Computed values

When W2Tc5Ge2 (tungsten technetium germanide) (Cmcm) is calculated with r2SCAN, the volume is 14.5 Å³ per atom.
When HfTaN3 (hafnium tantalum nitride) (Pnma) is calculated with HSE06+D3, the volume is 10.2 Å³ per atom.
When mercury(II) metavanadate (Cmce) is calculated with r²SCAN+D4, the volume is 14.2 Å³ per atom. Experiment gives HgV2O6 (Pbca) a volume of 11.81 Å³/atom (diffraction).
We ran r²SCAN+U on Ti16O31 (titanium oxide) (Cm) and found that its volume is 10.8 Å³ per atom.
We ran r2SCAN on sodium aurate (C2/m) and found that its volume is 13.3 Å³ per atom.
When zirconium silicon selenide (P4/nmm) is calculated with PBEsol, the volume is 18.0 Å³ per atom. In the lab, ZrSiSe (P4/nmm) shows a volume of 18.30 Å³/atom (diffraction).
We ran r2SCAN on aluminium oxide (Cm) and found that its volume is 9.9 Å³ per atom. Experimentally, Al2O3 (R-3c) has a volume of 8.50 Å³/atom (diffraction).
We ran rev-vdW-DF2 on NbAs2Se2 (R-3m) and found that its volume is 22.4 Å³ per atom.
We ran r2SCAN on Li4RhPd6P6 (lithium rhodium palladium phosphide) (Im-3m) and found that its volume is 14.2 Å³ per atom.
We ran r2SCAN on Sr2TiO3 (strontium titanium oxide) (Immm) and found that its volume is 15.3 Å³ per atom.
When TaLaLiKO5 (P4/nmm) is calculated with r2SCAN, the volume is 14.3 Å³ per atom.
We ran r²SCAN+rVV10 on HgTe5 (mercury telluride) (P3_221) and found that its volume is 33.3 Å³ per atom.
When NiPS3 (C2/m) is calculated with r²SCAN+rVV10, the volume is 18.5 Å³ per atom.
We ran r2SCAN on Fe8Al18Si5 (iron aluminum silicide) (R-3) and found that its volume is 13.4 Å³ per atom.
We ran HSE06 on HgGe2B2O6 (P2_1/c) and found that its volume is 20.5 Å³ per atom.
When SiPN3 (P21) is calculated with r2SCAN, the volume is 11.2 Å³ per atom.
We ran r²SCAN+U+rVV10 on CuNi4O5 (copper nickel oxide) (P-1) and found that its volume is 9.1 Å³ per atom.
We ran r²SCAN+rVV10 on ScSbTe3 (Fddd) and found that its volume is 32.8 Å³ per atom.
When CoMoTe4 (R3m) is calculated with r²SCAN+rVV10, the volume is 24.3 Å³ per atom.
When Li2Ti4O9 (lithium titanium oxide) (P-3c1) is calculated with HSE06, the volume is 10.0 Å³ per atom.
We ran r²SCAN+U on CrIO6Se (P3) and found that its volume is 13.8 Å³ per atom.
When the Zn-In-Sn compound Zn2In3Sn (P-4m2) is calculated with r2SCAN, the volume is 23.7 Å³ per atom.
When Ag4Co3IrO8 (silver cobalt iridium oxide) (R-3m) is calculated with r²SCAN+U, the volume is 11.5 Å³ per atom.
We ran r2SCAN on DyFeB4 (dysprosium iron boride) (Pbam) and found that its volume is 9.5 Å³ per atom.